First-principles data

At the Stillinger-Weber (force field) level, a freestanding sheet of WSeTe (uniaxial ε = +1.5% along the shortest lattice translation) shows an energy relative to the unstrained cell of 2.405 meV/atom and a uniaxial stress, positive in tension of 1.502 N/m.

According to r2SCAN, InMo₃S₃ (space group P6₃/m, hexagonal) has a bulk modulus of 41 GPa.

According to LDA, TaTiO₄ (space group P4̄m2, tetragonal) has an energy of formation of -3.1 eV/atom.

At the LDA level, BaSrZr2S6 (space group P-6m2) (on the lattice of BaSrTi2S6) shows a density of states within about 0.2 eV of the Fermi level of 0.207 states/eV per atom.

According to PBEsol, MgZnGeO4 (space group Imma) (-1% uniaxial strain along [100]) has a lattice constant a of 5.815 Å, a lattice constant b of 5.891 Å, a lattice constant c of 8.615 Å, a density of 5.094 g/cm³, a mean distance to the nearest neighbour of 1.935 Å and a shortest distance from O to its first shell of neighbours of 1.875 Å.

At the PBEsol level, ordered AlP₀.₄As₀.₆ (space group Cm, monoclinic) shows a hole mass (harmonic mean over directions) of 0.281 m_e.

At the LDA level, AlBiSc₂O₆ (space group R3, rhombohedral) shows a calculated smallest direct gap of 2.904 eV.

According to r2SCAN, Ni₃CoB₂ (space group Fmm2, orthorhombic) (+2% axial strain in the [001] direction) has a density of states within about 0.2 eV of the Fermi level of 0.542 states/eV per atom, a spin polarisation near the Fermi level of -16.90 % and a largest spin moment on one atom of 1.351 μB.

At the PW91 level, BiAlPd₄Y₄ (space group P4/m, tetragonal) (-1.5% axial strain in the [100] direction) shows a density of states within about 0.2 eV of the Fermi level of 0.569 states/eV per atom and a uniaxial stress, positive in tension of -1.299 GPa.

At the PET-OMat-S (machine-learned potential) level, Ga2AlInSb4 (space group Pmm2) shows a volume of 32 Å³/atom.

At the HSE06@PBE level, SnGeSb4Se8 (space group Cm) shows a calculated band gap of 0.4 eV.

At the PBEsol level, V3Nb3CN5 (space group Cm) shows a density of states within about 0.4 eV of the Fermi level of 0.412 states/eV per atom.

At the spline MEAM (force field) level, hexagonal diamond Si (space group P63/mmc) (+1% biaxial strain in the (10-10) plane) (remark: without LO-TO splitting) shows a top optical phonon of 487 cm-1. Experiment gives unstrained Si (4-layer polytype, P63/mmc) a highest zone-centre phonon of 516 cm⁻¹ (powder, Raman at room temperature).

According to EAM (force field), Au₂Pt₃Ag (space group C2, monoclinic) (biaxially strained by +0.8% in the (001) plane) has a volume of 16 Å³/atom.

At the r2SCAN level, ordered Ta₀.₅Nb₀.₅Si (space group R3̄m, rhombohedral) (external pressure of 12 GPa) shows a density of states within about 0.2 eV of the Fermi level of 0.552 states/eV per atom and a mean Fermi velocity of 5.509 10⁵ m/s.

According to PBEsol, Ti (space group Im-3m) has a density of 4.817 g/cm³, a mean distance to the nearest neighbour of 2.778 Å, a lattice constant a of 3.208 Å and a mean distance from the Ti site to its 8 nearest neighbours of 2.778 Å. In the lab, it shows a density of 4.4 g/cm³ (β, bcc, high-temperature phase) and a = 3.307 Å (β (bcc), above 900 °C).

At the rigid-ion Morse (force field) level, ZrSi₂O₆ (space group C222, orthorhombic) (-2% axial strain in the [010] direction) shows a volume of 18 Å³/atom.

At the LAK level, MoCsO₃ (space group Pm3̄m, cubic) (remark: doubtful) shows a density of states within about 0.2 eV of the Fermi level of 0.238 states/eV per atom.

According to revPBE, silver (remark: doubtful) has a density of states within about 0.2 eV of the Fermi level of 0.276 states/eV per atom.

At the LDA level, cubic SrF2 (space group Fm-3m) (-2.25% biaxial strain in the (001) plane) shows an energy relative to the unstrained cell of 7.353 meV/atom and a mean in-plane stress, positive in tension of -3.526 GPa.

According to PBE+U, VCrBiO₆ (space group P4₂nm, tetragonal) has an energy of formation of -2.0 eV/atom.

According to PBE+D3(BJ), gamma-silicon nitride has a volume of 8 Å³/atom. Experimentally, Si3N4 (P63/m) has a volume of 10.42 Å³/atom (diffraction).

At the PBE level, Cd₂Mg (space group C2/m, monoclinic) (biaxially strained by -1% in the (001) plane) shows a density of states within about 0.2 eV of the Fermi level of 0.275 states/eV per atom.

At the r2SCAN+rVV10 level, lanthanum tantalate (space group P2/c, monoclinic) (-1% axial strain in the [001] direction) shows a mean electron mass of 1.54 m_e.

According to MACE-MPA-0 (machine-learned potential), YSiGeNbO₈ (space group I4̄m2, tetragonal) has a bulk modulus of 192 GPa.

At the PBEsol level, B₃BiAsSb (space group P3m1, trigonal) shows an energy of formation of 0.5 eV/atom.

According to PBEsol, Cd₃PBi (space group Cmme, orthorhombic) (external pressure of 0.5 GPa) (remark: doubtful) has a density of states within about 0.2 eV of the Fermi level of 0.334 states/eV per atom.

At the PET-OMat-S (machine-learned potential) level, FeCoPtNi (space group Pmmm) (-1.5% uniaxial strain along [010]) shows a volume of 12 Å³/atom.

At the rSCAN level, AlGa₃B₂N₆ (space group Cm, monoclinic) shows a mean electron mass of 0.37 m_e.

According to PBE, NaBiSSe (space group I41md) (remark: doubtful; without LO-TO splitting) has a top optical phonon of 212 cm-1.

According to rev-vdW-DF2, GaB₅N₃P₃ (space group P6̄m2, hexagonal) (external pressure of 1 GPa) has a volume of 13 Å³/atom.

At the EAM (force field) level, NiCo₂Fe (space group P4/mmm, tetragonal) ((100) in-plane biaxial strain of +1%, no out-of-plane cell relaxation) shows an energy relative to the unstrained cell of 2.303 meV/atom and a mean in-plane stress, positive in tension of 3.203 GPa.